DFT results

Crystal & Symmetry & Functional & V/N [A^3/atom] & experiment \\
\hline
hexagonal Ag2O & P-3m1 & MACE-MPA-0 (machine-learned potential) & 14.5 & Ag2O (Pn-3m): volume 17.98 Å³/atom (diffraction) \\
titanium oxybromide & Pmmn & PBE+D3(BJ) & 17.7 & volume 18.77 Å³/atom (diffraction) \\
Ga₂AlP₂As & Imm2 & PET-OMat-S (machine-learned potential) & 21.8 & - \\
magnesium cyanamide & C2/m & PET-OMat-S (machine-learned potential) & 11.2 & - \\
Ca4Te3Se & Pm-3m & PET-OMat-S (machine-learned potential) & 31.3 & - \\
Ga3PAs2 & Imm2 & PET-OMat-S (machine-learned potential) & 22.8 & - \\
Ga4ScAlN6 & Cm & MACE-MPA-0 (machine-learned potential) & 11.9 & - \\
B33 ZrNi & Cmcm & DFT (PBE) & 16.8 & volume 16.65 Å³/atom (diffraction) \\